When trichromium dicarbide (space group P4/mbm, no. 127) is calculated with r2SCAN, the mean atomic volume is 8.4 Å³ per atom. Experiment gives Cr3C2 (Pnma) a volume of 8.98 Å³/atom (diffraction).